Simulation summary

When CdMg3O4 (space group R3m, rhombohedral) is calculated with r2SCAN, the volume per atom is 12.9 A^3/atom.

We ran PBEsol on Ag2HgSnSe2Te2 (space group Fmm2, orthorhombic) and found that its volume per atom is 30.0 A^3/atom.

When unstrained NiSi (Pnma) is measured, the volume is 12.09 Å³/atom (diffraction). We ran PBEsol on B31 nickel monosilicide (-2% strain applied along the [001] axis) and found that its volume per atom is 11.7 A^3/atom.

When Mg3HgZn2S2Se4 (space group P1, triclinic) is calculated with LDA, the volume per atom is 23.7 A^3/atom.

We ran PBEsol on CdZn3Te4 (space group P-4m2, tetragonal) and found that its volume per atom is 29.4 A^3/atom.

We ran r2SCAN+SOC on BaZn2AlSi (space group Fmm2, orthorhombic) and found that its volume per atom is 21.4 A^3/atom.

We ran PBEsol0 on TiAuAl (space group F-43m) and found that its volume per atom is 18.0 A^3/atom.

When Sc3Zr (space group I4/mmm, tetragonal) is calculated with r2SCAN, the volume per atom is 24.1 A^3/atom.

When In2Ga2Sb3As (space group P3m1) (+3% biaxial strain in the (0001) plane) is calculated with PET-MAD-S 1.6 (machine-learned potential), the volume per atom is 31.8 A^3/atom.

We ran SevenNet-0 (machine-learned potential) on YScAg4 (space group C2/m, monoclinic) (under biaxial strain of +1.5% in the (010) plane) and found that its volume per atom is 20.7 A^3/atom.

We ran r2SCAN on Ba2TaNbO6 (space group Fm-3m, cubic) and found that its volume per atom is 13.8 A^3/atom.

We ran PBEsol on PbSnSeTe (space group C2/m, monoclinic) and found that its volume per atom is 29.6 A^3/atom.